Computed values

According to BEEF-vdW, the (11-20) surface plane of Cd<sub>3</sub>Hg<sub>2</sub>SeTe<sub>4</sub> (R3m, no. 160) (film thickness 4.5 Å) has an E<sub>vac</sub> − E<sub>VBM</sub> of 5.5 eV.

At the HISS level, ScGeSe (P4/nmm) shows a bulk modulus of 89 GPa.

At the GGA-PBEsol level, the (11-20) surface plane of La<sub>2</sub>PdAgGe<sub>2</sub> (P-6m2, no. 187) (film thickness 4.4 Å) shows a calculated energy gap of 0.0 eV.

At the BEEF-vdW level, a substitutional Te impurity at the S site (6-fold site) in BaMg<sub>2</sub>S<sub>3</sub> (Immm, no. 71) (1 out of 27) shows a calculated width of the largest electronic gap close to E<sub>F</sub> of 2.075 eV and a calculated electronic gap between occupied and empty levels of 2.075 eV.

According to HSE, the (110) surface plane of Hg<sub>2</sub>STe (I-42d, no. 122) (film thickness 6.6 Å) (remark: doubtful: it includes the strain energy of another functional's geometry) has an E<sub>surf</sub> of 0.2 J/m².

According to TASK, the (100) surface plane of Cu<sub>7</sub>Al<sub>3</sub> (C2/m, no. 12) (film thickness 19.2 Å) has a density of states N(E) averaged over approximately E<sub>F</sub> ± 0.2 eV of 0.264 states/eV per atom.

According to HSE, a (010) slab of CoPt<sub>3</sub>Ni<sub>3</sub> (roughly 7 angstroms thick, using the ordered phase's crystallographic axes, outermost platinum atoms replaced by palladium) has a density of states N(E) averaged over approximately E<sub>F</sub> ± 0.2 eV of 0.318 states/eV per atom, a spin polarisation near the Fermi level of -12.98 % and a maximum atom-resolved spin moment of 2.400 μ_B.

According to r2SCAN+rVV10, a substitutional Cr impurity at the Cu site in chalcopyrite copper aluminum sulfide (1 out of 10) has a net spin magnetic moment per cell of 5 μ_B and a maximum atom-resolved spin moment of 3.883 μ_B.

According to r²SCAN, a (110) slab of TiVO<sub>4</sub> (~14 Å slab cut parallel to {112} of the tetragonal parent structure, with S occupying the outermost O sites) has a magnetic moment of 0.2 μ_B/atom.

According to r²SCAN, the (110) surface plane of Mg<sub>2</sub>PdAu<sub>8</sub> (C2/m, no. 12) (film thickness 3.9 Å) (remark: doubtful: the cells may differ in a second way, such as a distortion that only some of them made, so their differences needn't come from the stated change) has an average nearest-neighbor distance of 2.670 Å, a film thickness measured between the outermost atomic centers of 2.606 Å and a shortest interatomic distance of 2.649 Å.

At the DD-RSH-CAM level, RbK2IrH6 (Fm-3m) shows a calculated width of the largest electronic gap close to E<sub>F</sub> of 6.494 eV and a calculated electronic gap between occupied and empty levels of 6.494 eV.

According to GGA-PBEsol, neutral interstitial N in Nb<sub>2</sub>SC MAX phase (32-site supercell) has a maximum change in position of a host atom of 0.144 Å.

According to LDA, the (110) surface of WNi2Cu (P4/mmm) (7.5 Å film) has a work function of 4.6 eV.

According to GGA-PBEsol, a substitutional Ge impurity at the Bi site (site 2 of 3) in AgBi<sub>3</sub>O<sub>4</sub>Br<sub>2</sub> (Amm2, no. 38) (1 out of 9) (remark: doubtful: it relaxed to a cell whose proportions differ from the given one's by over 8%) has an energy of substitution of 0.7 eV.

According to PET-OMAD-S (machine-learned potential), a neutral Cu monovacancy (site 2 of 3) in Sr<sub>2</sub>Cu<sub>4</sub>AsSb<sub>3</sub> (P-4m2, no. 115) (30-atom supercell, referenced to the pure elements) has an E<sub>form</sub> of 0.3 eV.

At the r²SCAN level, the (11-20) surface plane of Pd<sub>3</sub>Ge<sub>4</sub> (R-3m, no. 166) (film thickness 5.9 Å) shows a calculated energy gap of 0.0 eV.

According to GGA-PBEsol, a neutral Si antisite on the C site (site 1 of 4) in SnSi<sub>5</sub>C<sub>6</sub> (Pmm2, no. 25) (48-atom supercell, referenced to the pure elements) has an E<sub>form</sub> of 3.4 eV.

At the GGA-PBEsol level, a neutral Ir monovacancy in Sc<sub>3</sub>Ir<sub>3</sub>Ge<sub>2</sub>Si (P31m, no. 157) (27-site supercell) shows a density of states N(E) averaged over approximately E<sub>F</sub> ± 0.4 eV of 0.408 states/eV per atom.

According to HSEsol, the (010) surface plane of Ca<sub>6</sub>AgGa<sub>5</sub> (Cmmm, no. 65) (film thickness 23.0 Å) has a density of states N(E) averaged over approximately E<sub>F</sub> ± 0.2 eV of 0.484 states/eV per atom.

According to GGA-PBEsol, the (010) surface plane of NbMo<sub>5</sub> (C2/m, no. 12) (film thickness 4.5 Å) has a density of states N(E) averaged over approximately E<sub>F</sub> ± 0.2 eV of 1.191 states/eV per atom.

According to r2SCAN+rVV10, Cu<sub>10</sub>In<sub>5</sub>B<sub>5</sub>Se<sub>18</sub>Br<sub>2</sub> (P1, no. 1) (pair in the close arrangement) has a defect pairing energy (negative when pairing is favourable) of -0.649 eV.

At the rev-vdW-DF2 level, a substitutional N impurity at the O site (site 5 of 6) in Cd<sub>3</sub>InGaO<sub>6</sub> (R3m, no. 160) (16.7% N doping) (remark: doubtful: differences from other cells or methods may come from unequal k-meshes, smearings or other settings) shows a maximum atom-resolved spin moment of 0.576 μ_B.

According to HSE, the (100) surface plane of tantalum diarsenide (I4/mmm, no. 139) (film thickness 10.2 Å) has a density of states N(E) averaged over approximately E<sub>F</sub> ± 0.2 eV of 0.581 states/eV per atom.

According to HSE06@PBE, PbZnO<sub>2</sub> (P4mm, no. 99) has a calculated minimum direct band gap of 1.970 eV.

According to r²SCAN, Sc<sub>2</sub>Si<sub>3</sub> (Fdd2, no. 43) has a density of states N(E) averaged over approximately E<sub>F</sub> ± 0.4 eV of 0.357 states/eV per atom.

According to HSE, Li2TeS3 (P21/c) (remark: doubtful: the result may owe much to the strain of another method's geometry) has a calculated minimum direct band gap of 1.470 eV. In the lab, it shows an optical gap of 1.95 eV (at an unstated temperature, from the optical absorption spectrum).

At the MACE-MPA-0 (machine-learned potential) level, TiNbVIr (F-43m) shows a lowest optical-branch frequency at the BZ center (negative for an imaginary mode) of 150.5 cm^-1.

According to HISS, the (100) surface plane of Ir<sub>2</sub>Ni<sub>8</sub>Zn (C2/m, no. 12) (film thickness 12.2 Å) has a density of states N(E) averaged over approximately E<sub>F</sub> ± 0.2 eV of 0.257 states/eV per atom, a spin polarisation near the Fermi level of 2.64 % and a maximum atom-resolved spin moment of 1.034 μ_B.

According to SOGGA11, BaGa2O4 (P6322) has a mean atomic volume of 17 Å3/atom.

At the r²SCAN level, a substitutional Cd impurity at the Nb site in Nb<sub>3</sub>Te<sub>4</sub> (P6<sub>3</sub>/m, no. 176) (1 out of 18) shows a density of states N(E) averaged over approximately E<sub>F</sub> ± 0.4 eV of 0.373 states/eV per atom.

According to BEEF-vdW, CrGaSe3 (P21/m) has a maximum atom-resolved spin moment of 3.005 μ_B.

According to r2SCAN+D4, the neutral O self-interstitial in NaBa<sub>4</sub>CuC<sub>2</sub>O<sub>10</sub> (I-42m, no. 121) (36-atom supercell, referenced to the pure elements) has an E<sub>form</sub> of 1.0 eV.